## Cu2RbCsSSe (Amm2)
HSE results
electron effective mass: 0.42 m0

## B3AlN2As2 (Pm)
r²SCAN results
heat of formation: -0.31 eV per atom

## Tl4HgP4Te (R3m)
LDA results
stiffness matrix element C44: 18.57 GPa
Poisson's ratio (Hill): 0.325
isotropic aggregate V_P: 3.328 km/s
speed of sound (shear waves, polycrystal): 1.696 km/s
elastic-constant Debye temperature T_D: 186.2 K

## chalcopyrite AgAlSe2 (I-42d), +0.8% uniaxial strain along [110]
WC results
E_strained − E_unstrained: 0.256 meV per atom
uniaxial stress σ (positive in tension): 0.449 GPa

## HfTi3P2 (I4mm)
PET-OMat-S (machine-learned potential) results
remark: without LO-TO splitting
highest optical phonon frequency at Γ: 388 cm-1

## CuYBaS2Te (Cmcm), at the lattice parameters of BaLaCuS2Te
r²SCAN results
calculated minimum vertical band gap: 0.970 eV

## GaRu2ErC (Cmcm)
GGA-PBEsol results
volumetric mass density: 9.792 g cm⁻³
average nearest-neighbor distance ⟨d_NN⟩: 2.143 Å
cell length a: 3.886 Å
b: 10.90 Å
unit-cell edge length c: 7.227 Å
average of the 4 shortest interatomic distances from the Er site: 2.700 Å

## NbNaS2 (P-6m2)
HSE results
calculated minimum vertical band gap: 1.841 eV
harmonic mean of the directional hole effective masses: 0.595 m0

## rubidium lithium molybdate (RbLiMoO4) (P31c), +1% biaxial strain in (0001), no Poisson relaxation
HSE06+BSE results
binding energy E_b of the lowest-energy direct exciton: 3.227 eV
photon energy of the first optically allowed exciton resonance: 4.160 eV
refractive index at 589 nm including excitonic effects: 1.714

## NbCu3Al (Cmcm)
SG4 results
density of states N(E) averaged over approximately E_F ± 0.2 eV: 0.462 states/eV per atom

## rock-salt BaS (Fm-3m), +1.6% biaxial strain in the (111) plane
MACE-MPA-0 (machine-learned potential) results
atomic volume: 34.4 A^3/atom
experiment: unstrained BaS (Fm-3m): volume 32.58 Å³/atom (diffraction)

## SnZnK2Se4 (I-42m)
AM05 results
harmonic mean of the directional hole effective masses: 0.798 m0